LuWN₃ (space group P2₁2₁2₁) / HSE06 hybrid DFT / calculated smallest direct gap 1.69 eV
LiTlHgSe₂ (space group I4̄m2) / HSE06 hybrid DFT / calculated smallest direct gap 1.90 eV
CsRbS (space group P6̄2m) / r2SCAN+rVV10 / calculated smallest direct gap 2.48 eV
lithium metaborate (space group Pmc2₁) / HSE06 hybrid DFT / calculated smallest direct gap 8.40 eV [experiment: LiBO2 (P21/c): optical gap = 7.56 eV (vacuum-UV transmission cutoff)]
CsFeCrF7 (space group P21) / r2SCAN+rVV10 / calculated smallest direct gap 1.46 eV
InOH (space group Pmn2₁) / HSE06 hybrid DFT / calculated smallest direct gap 1.39 eV
Pb₅Bi₂O₈ (space group I4/mmm) / HSE06 hybrid DFT / calculated smallest direct gap 1.71 eV
AcCdInO₄ (space group P2₁/c) / r2SCAN meta-GGA / calculated smallest direct gap 1.95 eV
Lu₃O₄I (space group P4/mmm) / HSE06 hybrid DFT / calculated smallest direct gap 2.73 eV / crystallographic density D_x 8.60 g/cm^3
TlBiO₂ (space group C2/c) / HSE06 hybrid DFT / calculated smallest direct gap 2.77 eV
Rb₂KAlF₆ (space group Fm3̄m) / HSE06 hybrid DFT / calculated smallest direct gap 8.72 eV / crystallographic density D_x 3.50 g/cm^3 / energy relative to competing phases -17 meV atom⁻¹ [experiment: density = 3.554 g/cm³ (elpasolite, single crystal, 293 K, X-ray density, single-crystal X-ray diffraction)]
Ra₂GdWO₆ (space group P6₃/mmc) / r2SCAN+U / calculated smallest direct gap 1.85 eV
Li₃LuI₆ (space group P3̄1m) / HSE06 hybrid DFT / calculated smallest direct gap 4.44 eV
Hf₃TeSe₂S₃ (space group Cmc2₁) / HSE06 hybrid DFT / calculated smallest direct gap 1.94 eV
CdSbO₂Cl (space group P2₁/m) / r2SCAN meta-GGA / calculated smallest direct gap 2.99 eV
PaIrSn (space group F4̄3m) / r2SCAN+rVV10 / calculated smallest direct gap 0.43 eV
PtBrCl (space group Cm) / HSE06 hybrid DFT / calculated smallest direct gap 2.78 eV
beryllium diphosphide (space group Pna2₁) / HSEsol / calculated smallest direct gap 2.47 eV / crystallographic density D_x 2.45 g/cm^3 / energy relative to competing phases 22 meV atom⁻¹ [experiment: BeP2 (phase not stated): density = 2.49 g/cm³]
CsGaS₂ (space group C2) / HSE06 hybrid DFT / calculated smallest direct gap 3.55 eV
PdIn₂Se₄ (space group C2/m) / HSE06 hybrid DFT / calculated smallest direct gap 1.55 eV
NaAg₃Bi₂O₆ (space group P6̄c2) / r2SCAN meta-GGA / calculated smallest direct gap 1.15 eV
CsCuI₂ (space group I4̄m2) / HSE06 hybrid DFT / calculated smallest direct gap 3.27 eV
RuOF3 (space group Cc) / r2SCAN meta-GGA / calculated smallest direct gap 1.15 eV
nickel diphosphate (space group P3̄1m) / r2SCAN+rVV10 / calculated smallest direct gap 2.93 eV